{"formula": "Ge1 Se1 Sn2 Te5", "case": "2D sheet", "xc": "HSE06+D3(BJ)", "computed band gap [eV]": 0.00}
{"formula": "orthorhombic S1 Se1 W1", "sg": "Imm2", "xc": "PBE+D3(BJ)", "computed band gap [eV]": 0.85, "measured": "S1 Se1 W1 (P3m1): optical gap 1.9 eV (film, 1 layer, 0 K, photoluminescence)"}
{"formula": "tetragonal Bi1 Co2 Sb1 Zr2", "sg": "P-4m2", "xc": "DFT-PBEsol", "computed band gap [eV]": 1.04}
{"formula": "triclinic scandium orthotantalate", "sg": "P-1", "xc": "DFT-PBEsol", "computed band gap [eV]": 3.38}
{"formula": "orthorhombic Al2 B1 In1 P2 Sb2", "sg": "Pmm2", "xc": "DFT-PBEsol", "computed band gap [eV]": 0.00}
{"formula": "trigonal H1 Si3", "sg": "P-3m1", "case": "2D sheet, 1-layer", "xc": "HSE06@PBE", "computed band gap [eV]": 1.51}
{"formula": "MgZnO2", "sg": "C2/m", "case": "(010) surface, 7.5 Å film", "xc": "HSEsol", "computed band gap [eV]": 2.37, "measured": "Mg0.5Zn0.5O (alloy): band gap 4.5 eV (film, metastable solid solution)"}
{"formula": "orthorhombic ditantalum pentoxide", "sg": "Pmmn", "xc": "rev-vdW-DF2", "computed band gap [eV]": 2.30, "measured": "Ta2O5 (phase not stated): band gap 4.0 eV (approximate)"}